According to HSE06, Sr4Au3Sb (I4/mmm) has a volume of 29.7 Å³ per atom. According to PBEsol, Ba2SrIn2As4 (C2/m) (+1.6% biaxial strain in the (001) plane) has a volume of 29.7 Å³ per atom. At the r2SCAN level, YTiPt6 (P4/mmm) shows a volume of 16.1 Å³ per atom. According to r2SCAN+rVV10, C3H3BrN2S3 (P21/m) has a volume of 16.0 Å³ per atom. According to PBEsol, CaPdAgSn2 intermetallic (I-4m2) has a volume of 23.1 Å³ per atom. According to PBEsol, YTlB2O6 (R-3) has a volume of 11.6 Å³ per atom. At the rSCAN level, lead cadmium selenide (PbCdSe2) (P3m1) shows a volume of 33.6 Å³ per atom. At the r2SCAN level, Al6S2OSe6 (Imm2) shows a volume of 23.9 Å³ per atom. According to PET-OMat-S (machine-learned potential), Co2Ag2CuRu intermetallic (C2/m) has a volume of 14.2 Å³ per atom. According to HSE06, hcp Ru (+1.6% biaxial strain parallel to (0001)) has a volume of 13.5 Å³ per atom. Measurements on unstrained Ru (P63/mmc) find a volume of 13.55 Å³/atom (diffraction). According to PET-OMat-S (machine-learned potential), Mg2PdAu3Zn10 intermetallic (Cm) has a volume of 16.5 Å³ per atom. According to HSE06, Sn6N6TeS2 (P-31m) has a volume of 15.6 Å³ per atom. According to r2SCAN, CoPd5 intermetallic (R32) has a volume of 14.6 Å³ per atom. According to HSE06, strontium magnesium silicide (SrMgSi) (Pnma) (+2% [100] uniaxial strain) has a volume of 25.6 Å³ per atom. At the PBEsol level, Ca2Pt2GaSn3 intermetallic (Cm) (1 GPa) shows a volume of 21.1 Å³ per atom. According to rev-vdW-DF2, SbSBr (P3m1) has a volume of 28.1 Å³ per atom. When SbSBr (Pnma) is measured, the volume is 26.18 Å³/atom (diffraction).